Q: What does r2SCAN+rVV10 give for Ag<sub>11</sub>Sb<sub>5</sub>Si<sub>6</sub>Te<sub>22</sub> in #5?
A: The mean atomic volume is 28.2 Å3/atom.

Task: estimate the r2SCAN meta-GGA result for Nb<sub>7</sub>Ba<sub>4</sub>O<sub>15</sub> in #123.
Answer: mean atomic volume 13.6 Å3/atom

Task: estimate the r2SCAN+U result for O3-type potassium chromite.
Answer: mean atomic volume 12.0 Å3/atom
Experimentally, KCrO2 (R-3m) has a volume of 11.97 Å³/atom (diffraction).

Q: What does r2SCAN meta-GGA give for AlMg in #221?
A: The mean atomic volume is 18.8 Å3/atom.

Task: estimate the r2SCAN meta-GGA result for Hg<sub>3</sub>AgCsO<sub>4</sub> in #113.
Answer: mean atomic volume 21.5 Å3/atom

Q: What does HSE06+D3 give for SbBr3 in R-3?
A: The mean atomic volume is 34.5 Å3/atom.
As measured, SbBr3 (P212121) has a volume of 34.39 Å³/atom (diffraction).

Task: estimate the r2SCAN meta-GGA result for NaBeSi in P4/nmm.
Answer: mean atomic volume 17.1 Å3/atom

Task: estimate the r2SCAN+rVV10 result for In<sub>2</sub>CsAs<sub>2</sub> in #139.
Answer: mean atomic volume 31.7 Å3/atom

Q: What does r2SCAN meta-GGA give for Heusler AlHfPd<sub>2</sub> in #225?
A: The mean atomic volume is 16.3 Å3/atom.

Task: estimate the r2SCAN meta-GGA result for GaZnNi<sub>3</sub>Si in #187.
Answer: mean atomic volume 13.3 Å3/atom

Q: What does r2SCAN+rVV10 give for Hf2 N3 Tl1 in P-3m1?
A: The mean atomic volume is 14.2 Å3/atom.

Q: What does r2SCAN meta-GGA give for PdLi<sub>2</sub>Si<sub>2</sub> in #141?
A: The mean atomic volume is 14.5 Å3/atom.

Q: What does r2SCAN meta-GGA give for SnIr<sub>2</sub>Nb<sub>2</sub>Sb in #115?
A: The mean atomic volume is 20.0 Å3/atom.

Q: What does rev-vdW-DF2 give for SnPbI<sub>4</sub> in #26?
A: The mean atomic volume is 41.7 Å3/atom.

Task: estimate the HSE06 hybrid DFT result for HgLi<sub>2</sub>I<sub>4</sub> in #115.
Answer: mean atomic volume 41.5 Å3/atom

Q: What does DFT-LDA give for ZrURb<sub>2</sub>O<sub>6</sub> in #225?
A: The mean atomic volume is 14.5 Å3/atom.

Task: estimate the rev-vdW-DF2 result for SnPbSeS in #99.
Answer: mean atomic volume 27.4 Å3/atom

Q: What does r2SCAN meta-GGA give for ZrBi<sub>2</sub>Cs<sub>2</sub>O<sub>6</sub> in #148?
A: The mean atomic volume is 20.8 Å3/atom.

Task: estimate the r2SCAN meta-GGA result for PbNiLu in #216.
Answer: mean atomic volume 21.6 Å3/atom

Q: What does r2SCAN meta-GGA give for ScYGeH in #139?
A: The mean atomic volume is 17.5 Å3/atom.

Q: What does r2SCAN meta-GGA give for Co<sub>2</sub>C<sub>3</sub>N<sub>6</sub> in #167?
A: The mean atomic volume is 9.7 Å3/atom.

Q: What does r2SCAN meta-GGA give for Al3AsS6 in R3?
A: The mean atomic volume is 24.4 Å3/atom.

Task: estimate the DFT (PBEsol) result for Ca2YNbO6 in R3.
Answer: mean atomic volume 13.3 Å3/atom

Q: What does DFT (PBEsol) give for InAc<sub>3</sub> in #221?
A: The mean atomic volume is 36.0 Å3/atom.